DFT results

## InSiTe3 [P-31m], iron incorporated on the indium sublattice (Fe(In)), sublattice concentration 1/6
vdW-DF results
remark: doubtful: it includes the strain energy of another functional's geometry
substitution energy: 1.4 eV

## Ti35Sn intermetallic [P6/mmm]
HSEsol results
density of states within about 0.4 eV of the Fermi level: 0.632 states/eV per atom

## AuCuIn2Te4 [C2]
PBEsol results
volume: 31 Å³/atom

## (11-20) ordered Hf0.25Ti0.75As0.5P0.5 surface [P3m1], 5.3-Å-thick slab
PBEsol results
density of states within about 0.2 eV of the Fermi level: 0.522 states/eV per atom

## ordered BaIn3.5Al0.5 [C222]
BLYP results
density of states within about 0.4 eV of the Fermi level: 0.309 states/eV per atom

## Sr2PdIn2Sn4 [I4/mmm], Ba substituting for Sr, 1 in 8
rev-vdW-DF2 results
substitution energy: -0.3 eV

## ordered Cs0.5K0.5AgF3 [I422]
SevenNet-l3i5 (machine-learned potential) results
remark: doubtful
volume: 18 Å³/atom

## ordered TiIn0.5Ga0.5 [P4/mmm]
PBEsol results
calculated band gap: 0.0 eV

## wolframite-type scandium niobate [P2/c], potassium incorporated on the scandium sublattice (K(Sc)), sublattice concentration 1/8
MS-PBEl results
remark: doubtful
calculated widest gap near the Fermi level: 2.212 eV
expt.: undoped ScNbO4 (monoclinic wolframite-type, P2/c): band gap 4.8 eV (powder, UV-vis diffuse reflectance)

## barium vanadium cobalt oxide (BaV2CoO8) [P-3], (11-20) facet, 7.7-Å-thick slab
r²SCAN+rVV10 results
ionization potential: 6.8 eV

## RhTeBr [P21/m]
PBEsol+DMFT results
largest lasting moment of a d shell in the paramagnet: 0.033 μB
largest instantaneous moment of a d shell: 1.142 μB

## (001) Sc5PS4 surface [Immm], 9.1-Å-thick slab
r2SCAN results
density of states within about 0.2 eV of the Fermi level: 0.674 states/eV per atom

## Y4RuPt3 intermetallic [P4/mmm], neutral vacancy on the platinum sublattice (V(Pt)) (site 2 of 2), 32-atom simulation cell, with respect to the elemental phases
r²SCAN+SOC results
remark: doubtful: it includes the strain energy of another functional's geometry
formation energy: 2.2 eV

## MgZr3 [P4/mmm], neutral Zr vacancy (next to 4 Mg and 8 Zr), 36-atom cell, Mg-rich
mBEEF results
remark: doubtful: it includes the strain energy of another functional's geometry
formation energy: 2.0 eV

## Cu4Sn3Bi [Pmm2], Sb substituting for Sn (site 3 of 3), 8.33% Sb
PBEsol results
density of states within about 0.4 eV of the Fermi level: 0.360 states/eV per atom

## rubidium lithium lutetium chloride (Rb2LiLuCl6) [Fm-3m]
BEEF-vdW results
calculated widest gap near the Fermi level: 5.519 eV
calculated gap between filled and empty levels: 5.519 eV

## scandium titanium arsenide (Sc5TiAs6) [C2/m], neutral vacancy on the arsenic sublattice (V(As)) (site 1 of 2), 36-atom host supercell
HSE03 results
density of states within about 0.4 eV of the Fermi level: 0.295 states/eV per atom

## Ag4Fe2Sn2Se7S [Pm]
HSE06 results
remark: not the ground state
magnetic moment: 0.5 μB/atom

## Mg3VRh4 [P4/mmm], (110) surface, 4.3 Å film
PET-OMat-S (machine-learned potential) results
surface energy: 1.5 J/m2

## Cr2AlC [R3m], V substituting for Cr (site 2 of 2), 1 in 14
r2SCAN results
substitution energy: -1.0 eV

## lanthanum indium antimonide (La6In2Sb), (10-10)-oriented slab, approximately 8 Å thick, indexed in the ordered unit cell, with Zn on the outermost In sites
AM05 results
calculated band gap: 0.0 eV

## tin monoselenide (SnSe) [I4/mmm], bismuth incorporated on the selenium sublattice (Bi(Se)), sublattice concentration 1/18
LDA results
remark: doubtful: it includes the strain energy of another functional's geometry
substitution energy: 1.2 eV

## LaCuGe2 [Cmcm]
r2SCAN results
lattice constant a: 4.394 Å
lattice constant b: 17.26 Å
lattice constant c: 4.231 Å
density: 7.197 g/cm³
mean distance to the nearest neighbour: 2.623 Å
shortest distance between two atoms: 2.393 Å

## Y3AuZn2Al2Ga [Amm2]
MACE-MPA-0 (machine-learned potential) results
volume: 21 Å³/atom